PBE run on hexagonal MoP, (11-20) facet, d_slab = 9.7 Å finished: surface formation energy = 2.4 J/m^2
PET-MAD-S 1.6 (machine-learned potential) run on monoclinic SnGe7Si2 (Cm, monoclinic), Ge-site As (site 4 of 7), 1 of 21 replaced finished: substitution energy E_sub = 0.4 eV
HSEsol run on BiSbSeTe2, Bi-site Cd in a sheet, 1 of 4 replaced finished: computed max. energy gap near EF = 0.999 eV, computed energy separation between the highest filled and lowest empty states = 0.000 eV
PBE run on orthorhombic WZrGe2Si2 (Amm2, orthorhombic), (010) facet, d_slab = 9.5 Å finished: mean nearest-neighbour distance = 2.645 angstrom, slab thickness between the outermost nuclei = 7.641 angstrom, minimum atomic pair distance r_min = 2.506 angstrom
LDA run on rhombohedral C (R-3m, rhombohedral), atomically thin sheet, layer count 2 finished: cleavage energy = 0.2 J/m^2
PBE run on orthorhombic Sc2AlN3 (Immm, orthorhombic), (001) facet, d_slab = 18.5 Å finished: E_vac − E_CBM = 2.7 eV
PBEsol run on tetragonal Al2CuCo (P4/mmm, tetragonal) finished: magnetic moment per atom = 0.1 μB/atom
SevenNet-0 (machine-learned potential) run on NaAg3Li4S4 (P-43m) finished: transverse elastic wave velocity in the polycrystal = 1.891 km s⁻¹, Debye temperature (elastic) = 238.6 K
PBE run on MgZnTe2 (P3m1), (11-20) surface, 13.4 Å film finished: valence band maximum below the vacuum level = 5.5 eV
PBEsol run on orthorhombic CdGdCsTe3 (Cmcm, orthorhombic) finished: cell length a = 4.486 angstrom, lattice constant b = 16.78 angstrom, length of lattice vector c = 11.69 angstrom [measured: a = 4.512, b = 16.783, c = 11.818 Å (293 K, diffraction, on the paper's own axes)]
PBE run on trigonal Ru2CuSc3 (P-3m1, trigonal) finished: c-axis Drude plasma frequency = 3.442 eV, ρ0λ averaged over transport directions = 18.76 10⁻¹⁶ Ω m², ρλ perpendicular to the c-axis = 18.13 10⁻¹⁶ Ω m², ρ0 × λ (∥ c) = 20.16 10⁻¹⁶ Ω m², E_mix (ref. ScRu and ScCu, both Pm-3m) = -58.19 meV atom⁻¹, Poisson's ratio νH in the Hill approximation = 0.311
PET-OMAD-S (machine-learned potential) run on orthorhombic GaAl2P2As (Imm2, orthorhombic), (010) facet, d_slab = 5.9 Å finished: surface formation energy = 1.1 J/m^2
PBEsol run on hexagonal TaN (P6_3/mmc, hexagonal), (10-10) facet, d_slab = 7.5 Å finished: surface formation energy = 2.5 J/m^2
PBE run on orthorhombic VTiO4 (Cmmm, orthorhombic), (100) facet, d_slab = 9.7 Å finished: work function = 5.9 eV
PBE run on monoclinic Al4Ni3 (C2/m, monoclinic), Ni-site Pd (next to 10 Al and 2 Ni), 16.7% Pd substitution finished: density of states within about 0.4 eV of the Fermi energy = 0.257 states/eV per atom
PET-OMAD-S (machine-learned potential) run on SnSi4C5 (Cm) finished: transverse elastic wave velocity in the polycrystal = 5.804 km s⁻¹, Debye temperature (elastic) = 850.1 K
LDA run on Li, film, in (0001) orientation,, around 10 angstroms thick, outermost lithium swapped out for scandium finished: computed band gap Eg = 0.0 eV
PBEsol run on tetragonal Al3NiCoIr (P4mm, tetragonal), Al-site Ge (next to 6 Al, 4 Ir and 4 Ni), 8.33% Ge substitution finished: cell length a = 2.916 angstrom, length of lattice vector c = 8.624 angstrom, average of the 14 shortest interatomic distances from the doping site = 2.697 angstrom, relative change in mean atomic volume = 0.289 %
LDA run on tetragonal NiPdGe (P4/nmm, tetragonal), neutral Ni vacancy defect, 24-atom host supercell finished: density of states within about 0.4 eV of the Fermi energy = 0.240 states/eV per atom
PBEsol run on tetragonal InAu3 (I4/mmm, tetragonal), (100) facet, d_slab = 8.3 Å finished: mean nearest-neighbour distance = 2.862 angstrom, slab thickness between the outermost nuclei = 6.556 angstrom, minimum atomic pair distance r_min = 2.810 angstrom
PBEsol run on orthorhombic Sn2Ni2CuAu3 (Amm2, orthorhombic), Cu-site Ag, 1 of 4 replaced finished: density of states within about 0.4 eV of the Fermi energy = 0.516 states/eV per atom
PBE run on trigonal ZnCdS2 (P3m1, trigonal), neutral Cd vacancy defect, 36-atom cell, chemical potentials of the pure elements finished: E_f = 3.7 eV
r2SCAN run on geversite (PtSb2), (111) facet, d_slab = 7.5 Å (remark: doubtful: it includes the strain energy of another functional's geometry) finished: surface formation energy = 1.3 J/m^2
MACE-MPA-0 (machine-learned potential) run on orthorhombic Hg2STe (Pmn2_1, orthorhombic) finished: atomic volume = 32 Å³/atom